First-principles data

Within B3LYP, SnO2 (space group Fd-3m, cubic) is found to have a calculated smallest direct gap of 3.167 eV. Experimentally, SnO2 (P42/mnm) has a band gap of 3.6 eV (300 K, optical).
Ta4FeS8 (space group F-43m) was studied in r²SCAN, where its magnetic moment equals 0.32 μB per atom.
Within PET-OMat-S (machine-learned potential), AlBN2 (space group R3m, rhombohedral) ((0001) biaxial strain, ε = -2%) is found to have an energy relative to the unstrained cell of 12.63 meV/atom and a mean in-plane stress, positive in tension of -12.50 GPa.
Ca2EuAl3Si3 (space group P63/mmc, hexagonal) was studied in PBE+U, where its volume equals 22.8 Å³ per atom.
MgCr2O4 (space group Cmc21) (+1% uniaxial strain along [001]) was studied in DFT-LDA, where its magnetic moment equals 0.00 μB per atom.
PtAs2O6 (space group P-31m, trigonal) was studied in GGA-PBEsol, where its density of states within about 0.2 eV of the Fermi level equals 0.362 states/eV per atom.
ZrTi3Si4 (space group Pm, monoclinic) (-2% strain applied along the [010] axis) was studied in MACE-MPA-0 (machine-learned potential), where its energy relative to the unstrained cell equals 3.924 meV/atom and its uniaxial stress, positive in tension equals -3.966 GPa.
MgAgFeF6 (space group P321) was studied in PBE+U, where its volume equals 13.3 Å³ per atom.
Within r²SCAN, Sr4Cl5F3 (space group P-43m) (on the lattice of Ca4Cl5F3) is found to have a mean distance to the nearest neighbour of 2.712 Å and a mean distance from the Sr site to its 8 nearest neighbours of 2.740 Å.
Sc4InN5 (space group I4/m) (+1% biaxial strain in the (001) plane) was studied in r²SCAN, where its volume equals 11.9 Å³ per atom.
Within GGA-PBEsol, a freestanding sheet of Ti2Te3S (biaxial in-plane strain ε = -3%) is found to have a calculated band gap of 0.00 eV.
CeNi5 (space group P6/mmm, hexagonal) (under 12 GPa, Cccm symmetry before optimization) was studied in r²SCAN, where its density of states within about 0.4 eV of the Fermi level equals 0.944 states/eV per atom, its spin polarisation near the Fermi level equals -37.66 % and its largest spin moment on one atom equals 0.354 μB.
β-SiC ((111) biaxial strain, ε = -2%) was studied in GFN1-xTB (tight binding), where its calculated band gap equals 1.83 eV. As measured, unstrained SiC (beta, F-43m) has a band gap of 2.4 eV.
BaPbSn2O6 (space group Imm2, orthorhombic) was studied in GGA-PBEsol, where its hole mass (harmonic mean over directions) equals 2.342 m_e.
GeSi7 (space group P-4m2, tetragonal) ((001) biaxial strain, ε = -2%) was studied in GW (G0W0 from PBE), where its calculated band gap equals 0.80 eV.
Within HSE03, KScF4 (space group I-4m2, tetragonal) is found to have a calculated band gap of 8.05 eV.
BaI2 (space group P-3m1) was studied in MACE-MPA-0+D3(BJ) (machine-learned potential), where its volume equals 50.1 Å³ per atom. Experiment gives BaI2 (Pnma) a volume of 42.18 Å³/atom (diffraction).
Within DFT-LDA, VSnS4 (space group P3m1, trigonal) (ferromagnetic order) is found to have a volume of 19.1 Å³ per atom.
In4GaP5 (space group Imm2, orthorhombic) (-2.4% strain applied along the [001] axis) was studied in DFT-LDA, where its electron effective mass equals 0.06 electron masses.
Within GW (G0W0 from PBE), fluorite MgF2 (-2% strain applied along the [110] axis) is found to have a calculated smallest direct gap of 10.68 eV. As measured, unstrained MgF2 (P42/mnm) has a band gap of 12.4 eV (reflectance).
Within HSE06@PBE, Li2GeO3 (space group Cmc21) (+1% biaxial strain in the (010) plane, other dimensions held) is found to have a calculated band gap of 5.32 eV. Experimentally, unstrained Li2GeO3 (Cmc21) has an optical gap of 6.0 eV.
Within PBE+D3(BJ), ZnCd3Te4 (space group P-43m, cubic) (remark: without LO-TO splitting) is found to have a highest zone-center phonon of 167 cm⁻¹.
Within PBEsol+U, Cd3S2Se (space group P3m1) (at 3 GPa) is found to have a calculated smallest direct gap of 0.722 eV.
Bi2Sb2SeTe5 (space group R3m, rhombohedral) ((0001) biaxial strain, ε = -0.75%) was studied in PBE+D3(BJ), where its volume equals 31.4 Å³ per atom.